{"compound": "GaIn3NAs3", "space_group": "Cm, No. 8", "method": "PET-OMat-S (machine-learned potential)", "remark": "without LO-TO splitting", "maximum zone-center phonon frequency (no LO-TO splitting) [cm^-1]": 481}
{"compound": "Ti2Co6B", "space_group": "Fm-3m", "system": "(111) surface, 12.5 Å film", "method": "PET-OMat-S (machine-learned potential)", "surface energy γ [J/m^2]": 2.49}
{"compound": "(11-20) Ga4NiCo2Ir surface", "space_group": "R-3m, No. 166", "system": "4.1 Å film", "method": "DFT-PBEsol", "computed energy band gap [eV]": 0.00}
{"compound": "Sn2Rh3Y", "space_group": "P6mm, No. 183", "system": "neutral Rh monovacancy (VRh), 36-atom cell", "method": "DFT-r2SCAN", "average outward displacement of the defect's nearest neighbors [Å]": -0.033, "largest displacement of a host atom [Å]": 0.093}
{"compound": "InBa3Se4Cl", "space_group": "I4/mcm, No. 140", "system": "neutral Ba monovacancy (VBa) (9-fold site), 36-atom cell, from the pure elements", "method": "DFT-PBEsol", "E_form [eV]": 6.19}
{"compound": "MnLi2F5", "space_group": "C2/c, No. 15", "system": "neutral F monovacancy (VF) (next to 2 Li and 2 Mn), 32-atom cell", "method": "DFT-HSE06", "computed width of the largest electronic gap close to EF [eV]": 1.490, "computed energy gap between occupied and unoccupied states [eV]": 0.128, "cell spin magnetic moment [Bohr magnetons]": 1, "highest spin moment of any atom [Bohr magnetons]": 4.225}
{"compound": "Mg3TiRh4", "space_group": "R-3m", "method": "vdW-DF-C09", "computed energy band gap [eV]": 0.00}
{"compound": "InZn3Ag4Sr2", "space_group": "C222, No. 21", "method": "DFT-r2SCAN", "density of states within about 0.4 eV of the Fermi energy [states/eV per atom]": 0.456}
{"compound": "ZrAuCu", "space_group": "I4mm", "method": "DFT-r2SCAN", "E_f [eV atom⁻¹]": -0.39}
{"compound": "BeZn3Te4", "space_group": "P3m1", "method": "DFT-r2SCAN", "lattice parameter a [Å]": 4.234, "c-axis length [Å]": 13.98}
{"compound": "O1-nickel dioxide", "method": "r2SCAN+D3(BJ)", "lowest photon energy hν with α ≥ 10 μm⁻¹ [eV]": 1.708, "R(589 nm) [%]": 47.16, "589 nm refractive index": 4.846, "optical extinction coefficient at a wavelength of 589 nm": 1.583, "193 nm refractive index": 0.830, "optical extinction coefficient at a wavelength of 193 nm": 1.548}
{"compound": "SrZnAsF", "space_group": "P4/nmm", "method": "DFT-HSE06", "computed minimum direct band gap [eV]": 1.536}
{"compound": "Ir6CrV", "space_group": "P-6m2, No. 187", "system": "Co incorporated on the Ir sublattice (Co_Ir) (site 2 of 2), 1 in 18", "method": "DFT-HSE06", "density of states within about 0.4 eV of the Fermi energy [states/eV per atom]": 0.459}
{"compound": "(11-20) ZnCs4As2 surface", "space_group": "R-3m, No. 166", "system": "15.4 Å film", "method": "optB88-vdW", "remark": "doubtful: it includes the strain energy of another functional's geometry", "surface energy γ [J/m^2]": 0.36}
{"compound": "Pd", "space_group": "Fm-3m", "method": "optB88-vdW", "average volume per atom [Å^3/atom]": 15.4, "measured": "volume = 14.71 Å³/atom (diffraction)"}
{"compound": "nickel manganite (NiMn2O4)", "space_group": "Imma, No. 74", "system": "neutral O monovacancy (VO) (next to 2 Mn and 2 Ni), 28-atom cell, from the pure elements", "method": "DFT-HSE06", "remark": "doubtful: it includes the strain energy of another functional's geometry", "E_form [eV]": 3.17}